In experiments on LiMnO2 (Pmmn), the ordered moment is 3.69 μB (for Mn, at 11 K, by neutron diffraction, on a powder). With HSE06, we obtain for LiMnO2 in P2/c a calculated max. energy gap near E<sub>F</sub> of 3.398 eV, a calculated ε(lowest unoccupied) − ε(highest occupied) of 3.398 eV and a highest spin moment of any atom of 3.704 μB.